1. Ti5TaAlSnO [Pmn21], (001) surface: r2SCAN surface energy 1.83 J/m2
2. ordered SrTe0.5S0.5 [R-3m]: r²SCANh volume 32.3 Å³/atom
3. GeAs2Te4 [P6_3mc]: rev-vdW-DF2 density 6.15 g/cm³, energy above competing phases 4 meV/atom, states at Fermi level 0.02 per eV per atom; vs experiment: GeAs2Te4 (trigonal, R-3m): density 6.26 g/cm³ (X-ray density)
4. γ-Ca2GeO4: HSE06 computed least direct gap 5.56 eV, computed band gap with spin-orbit coupling 5.46 eV
5. RhAl2 [I4/mmm]: r2SCAN computed band gap 0.00 eV
6. GdMgBO4 [Pnma]: r2SCAN bulk modulus 127 GPa
7. SiO2 [I-42d]: r2SCAN depth of the self-trapped hole's level 1.98 eV, hole self-trapping energy 0.85 eV
8. W2SiO6 [Pnma]: r²SCAN+U energy of formation -2.25 eV/atom
9. ZnAlCrO4 [Imma]: r²SCAN+U largest atomic moment 2.43 μB, magnetisation 0.00 T, lead of parallel spins over the best other order -14.5 meV per magnetic atom
10. LiSi2As3 [Cc]: r²SCAN+rVV10 net moment 0.00 μB/atom
11. NiPt [P-3m1]: r2SCAN largest atomic moment 1.11 μB, magnetisation 0.00 T, size of the spin polarisation at Fermi level 0.00 %, lead of parallel spins over the best other order -7.6 meV per magnetic atom; vs experiment: Ni0.5Pt0.5 (alloy, Fm-3m): ordered moment 0.28 μB (for Ni, magnetic diffuse neutron scattering); NiPt (disordered, Fm-3m): saturation moment per atom 0.25 μB (disordered, vibrating sample magnetometer)
12. LaYO3 [Ibca]: an estimate of Ce³⁺'s light (r²SCAN+U ΔSCF and a learned potential's force constants, scaled to measurement) estimated energy of Ce³⁺'s 5d-4f emission 1.82 eV
13. Ba9Sb2Te6 [P-31m]: r²SCAN+rVV10 shear modulus 14 GPa, Young's modulus 36 GPa
14. Sc4ZrN5 [Immm]: r2SCAN bulk modulus 224 GPa
15. Li9Zn7N8 [F-43m], V_N⁰, in the nitrogen-rich limit: r2SCAN defect formation energy 0.25 eV
16. Sc3WRe5 [Imma], (101) surface: r2SCAN work function 2.97 eV